First-principles data

At the r²SCAN+U level, 2H-BaCoO3 (P63/mmc) (remark: the magnetic order is undecided) shows a highest magnetic moment on any atom of 0.97 Bohr magnetons, a magnetization of 0.18 T and an energy of the lowest non-ferromagnetic order relative to the ferromagnetic state of 0.0 meV per magnetic atom. As measured, it has an ordered moment of 0.53 μB (hexagonal, chains of face-sharing CoO6 octahedra, for Co, neutron powder diffraction).
At the r²SCAN level, the vanadium zinc gallium nitride V₂ZnGaN (P3m1) shows a highest magnetic moment on any atom of 0.82 Bohr magnetons, a magnetization of 0.00 T, an absolute spin polarisation at the Fermi level of 0.0 % and an energy of the lowest non-ferromagnetic order relative to the ferromagnetic state of -21 meV per magnetic atom.
According to r²SCAN, NpCdPb2 (P4/mmm) has a highest magnetic moment on any atom of 3.98 Bohr magnetons, a magnetization of 0.00 T, an absolute spin polarisation at the Fermi level of 0.0 % and an energy of the lowest non-ferromagnetic order relative to the ferromagnetic state of -71.5 meV per magnetic atom.
At the r²SCAN level, the yttrium gallium bromide Y₂GaBr (P3̄m1) (remark: the magnetic order is undecided) shows a highest magnetic moment on any atom of 0.18 Bohr magnetons, a magnetization of 0.06 T, an absolute spin polarisation at the Fermi level of 6 % and an energy of the lowest non-ferromagnetic order relative to the ferromagnetic state of 1.7 meV per magnetic atom.
At the r²SCAN level, the europium iridium antimonide EuIr₂Sb₂ (P4/nmm) shows a highest magnetic moment on any atom of 6.81 Bohr magnetons, a magnetization of 0.00 T, an absolute spin polarisation at the Fermi level of 0.0 % and an energy of the lowest non-ferromagnetic order relative to the ferromagnetic state of -6 meV per magnetic atom.
At the PBE level, β-uranium disilicide shows a highest magnetic moment on any atom of 1.70 Bohr magnetons, a magnetization of 0.00 T, an absolute spin polarisation at the Fermi level of 0.0 % and an energy of the lowest non-ferromagnetic order relative to the ferromagnetic state of -11 meV per magnetic atom.
At the r²SCAN level, the barium silver germanide Ba₂AgGe (Amm2) (remark: the magnetic order is undecided) shows a highest magnetic moment on any atom of 0.07 Bohr magnetons, a magnetization of 0.05 T and an absolute spin polarisation at the Fermi level of 11 %.
At the r²SCAN level, the palladium boride Pd₉B (P1̄) (remark: the magnetic order is undecided) shows a highest magnetic moment on any atom of 0.20 Bohr magnetons, a magnetization of 0.08 T, an absolute spin polarisation at the Fermi level of 31 % and an energy of the lowest non-ferromagnetic order relative to the ferromagnetic state of 2 meV per magnetic atom.
According to r²SCAN, GdLu2Cd3 (P4/mmm) has a highest magnetic moment on any atom of 7.41 Bohr magnetons, a magnetization of 0.62 T, an absolute spin polarisation at the Fermi level of 18 % and an energy of the lowest non-ferromagnetic order relative to the ferromagnetic state of 5 meV per magnetic atom.
According to r²SCAN, TaMnSb (F-43m) has a highest magnetic moment on any atom of 1.77 Bohr magnetons, a magnetization of 0.21 T, an absolute spin polarisation at the Fermi level of 100 % and an energy of the lowest non-ferromagnetic order relative to the ferromagnetic state of 63 meV per magnetic atom.
According to r²SCAN+rVV10, scandium diiodide (ScI₂) (P3̄m1) (remark: the magnetic order is undecided) has a highest magnetic moment on any atom of 0.27 Bohr magnetons, a magnetization of 0.00 T, an absolute spin polarisation at the Fermi level of 0.0 % and an energy of the lowest non-ferromagnetic order relative to the ferromagnetic state of -4 meV per magnetic atom.
According to r²SCAN, the yttrium niobium silicide Y₃Nb₂Si₃ (P6₃/mcm) (remark: the magnetic order is undecided) has a highest magnetic moment on any atom of 0.03 Bohr magnetons, a magnetization of 0.02 T and an absolute spin polarisation at the Fermi level of 15 %.